- MgPo (P63mc), type: rock salt: the RPA on a second structure type (on r2SCAN's orbitals) random phase approximation (RPA) energy difference, rocksalt (RS) minus this structure 37 meV atom⁻¹
- trigonal Sr₂Mg₁₂Pb₇ (P3̄): r2SCAN mean atomic volume 26.6 A^3/atom
- triclinic ScCrF₅ (P1̄): r2SCAN+U (remark: the magnetic order is undecided) magnetization M 0.57 μ_B/atom
- tetragonal MnFe₂CoPt₄ (P4/mmm): r2SCAN self-consistent r2SCAN anisotropy field -3.4 T, magnetic hardness parameter κ (self-consistent r2SCAN) 0.00, upper bound on the magnetic energy product calculated self-consistently with r²SCAN 0 kJ/m³, r2SCAN saturation magnetization μ_0M_s 0.58 T
- TiO2 (C2/c): r2SCAN density 3.15 g/cm3, E_hull (compound itself excluded from the hull) 104 meV atom⁻¹, cohesive energy 6.68 eV per atom; vs experiment: TiO2 (orthorhombic): density 4170 kg/m³ (293 K); TiO2 (phase not stated): cohesive energy 1916 kJ/mol (atomization enthalpy from thermochemical formation enthalpies)
- monoclinic Cs₂Au₂HgBi₂ (C2/m): HSEsol theoretical direct band gap 2.05 eV, theoretical electronic band gap Eg with SOC included 1.48 eV, density 6.65 g/cm3, E_hull (compound itself excluded from the hull) 47 meV atom⁻¹
- tetragonal Fr₄MnCl₆ (I4/mmm): r2SCAN+U+rVV10 compression modulus 20 GPa
- orthorhombic FeF₃ (Pmma): r2SCAN+U shear modulus 30 GPa, Young modulus 75 GPa
- monoclinic K₃AlGe₂Ta₄O₁₇ (C2/m): r2SCAN density 6.88 g/cm3, E_hull (compound itself excluded from the hull) 21 meV atom⁻¹, cohesive energy 6.21 eV per atom
- Ni3P (P42/n): r2SCAN+rVV10 ΔEf -0.43 eV per atom; vs experiment: Ni3P (I-4): formation enthalpy -47.83 kcal/mol (298 K)
- tetragonal LaCoGe (P4/nmm): r2SCAN shear modulus 34 GPa, Young modulus 87 GPa
- orthorhombic ZrNb₂O₇ (Pnna): r2SCAN+rVV10 density 5.27 g/cm3, E_hull (compound itself excluded from the hull) 41 meV atom⁻¹, cohesive energy 7.10 eV per atom
- orthorhombic NbSe (Pnma): r2SCAN+rVV10 magnetization M 0.00 μ_B/atom
- tetragonal ordered Cd₀.₂₅Zn₀.₇₅O (I4̄2m): r2SCAN ΔEf -1.50 eV per atom
- trigonal SbSI (P3m1): HSE06 theoretical direct band gap 2.03 eV, theoretical electronic band gap Eg with SOC included 1.52 eV; vs experiment: SbSI (paraelectric orthorhombic Pnma): band gap 1.89 eV (single crystal, 300 K, optical absorption spectroscopy); SbSI (phase not stated): smallest direct gap 2.03 eV (thermoabsorption)
- SrCdHf2O6 (Pmn21): r2SCAN electronic part of the relative permittivity at the r²SCAN level 4.41
- orthorhombic BaTi₅GaN₂ (Cmcm): r2SCAN theoretical E_gap 0.00 eV
- triclinic MgGe₂O₅ (P1̄), no spin: r2SCAN+U theoretical direct band gap 3.57 eV
- monoclinic W₉C (C2/m): r2SCAN density 18.67 g/cm3, cohesive energy 7.89 eV per atom, D(EF) 0.38 per eV per atom
- trigonal Cu₆FeAlRh₆O₁₅ (P3m1): r2SCAN+U mean atomic volume 11.5 A^3/atom
- orthorhombic Ba₂CuTe₃ (Cmcm): r2SCAN ΔEf -1.42 eV per atom
- orthorhombic Sr₃AsN (Pnma): r2SCAN ΔEf -1.10 eV per atom
- monoclinic ZnScInSe₄ (C2/c): r2SCAN+rVV10 theoretical direct band gap 1.56 eV
- monoclinic Ag₂CuPO₄ (P2₁/c): r2SCAN+rVV10 mean atomic volume 12.3 A^3/atom
- Si(CN2)2 (Pn-3m): r2SCAN+rVV10 mean atomic volume 20.9 A^3/atom
- rhombohedral Pt₃Hg₂Se₂ (R3̄m): r2SCAN density 13.32 g/cm3, E_hull (compound itself excluded from the hull) 70 meV atom⁻¹, cohesive energy 3.51 eV per atom, D(EF) 0.32 per eV per atom
- trigonal HoMnPS (P3̄m1): r2SCAN+rVV10 mean atomic volume 21.6 A^3/atom
- orthorhombic Hf₂Si₃Bi₂ (Pmmn): r2SCAN+rVV10 mean atomic volume 21.8 A^3/atom
- orthorhombic CuVMoI₆ (Fdd2): HSE06 average altermagnetic spin splitting (HSE06) 0.030 eV
- CuV8O20 (P-1): PBEsol+DMFT at 600 K relative DMFT spectral weight of the magnetic ions at the poorer gap edge (taken as 0 for no gap or a gap set by a wide band) 0.00 %
- monoclinic W₃Pb (P2₁/m): r2SCAN mean atomic volume 19.5 A^3/atom
- cubic Mn₂Ge (Fm3̄m): r2SCAN ΔEf -0.14 eV per atom